Q: What does DFT-HSE06 give for monoclinic Sr2ZnNBi [P21/m, No. 11]?
A: The theoretical smallest valence-to-conduction band gap at the same k-point is 0.735 eV.

Q: What does DFT-HSE06 give for zinc-blende AlN (strained +1.12% in shear between [110] and [001])?
A: The theoretical smallest valence-to-conduction band gap at the same k-point is 5.520 eV.
In the lab, AlN (F-43m) shows a smallest direct gap of 5.93 eV (film, spectroscopic ellipsometry).

Task: estimate the DFT-HSE06 result for orthorhombic MgPb2Sn2S5 [Imm2, No. 44].
Answer: theoretical smallest valence-to-conduction band gap at the same k-point 0.745 eV

Task: estimate the M11 result for orthorhombic SrO3 [Aea2, No. 41] (strained +1.5% in shear between [100] and [010]).
Answer: theoretical smallest valence-to-conduction band gap at the same k-point 10.21 eV

Task: estimate the r2SCANh result for rhombohedral PbCdSe2 [R-3m, No. 166] (+2% strain along the [0001] axis, no transverse cell relaxation).
Answer: theoretical smallest valence-to-conduction band gap at the same k-point 1.569 eV

Task: estimate the DFT-r2SCAN result for monoclinic ordered Ga0.25Al0.75Sb [Cm, No. 8].
Answer: theoretical smallest valence-to-conduction band gap at the same k-point 0.747 eV

Task: estimate the DFT (LDA) result for TiSi3C4 [P3m1] (+2.4% uniaxial strain along [1-100], other dimensions held).
Answer: theoretical smallest valence-to-conduction band gap at the same k-point 1.323 eV

Q: What does GLLB-SC give for orthorhombic Be2Zn2STe3 [Pmm2, No. 25]?
A: The theoretical smallest valence-to-conduction band gap at the same k-point is 2.598 eV.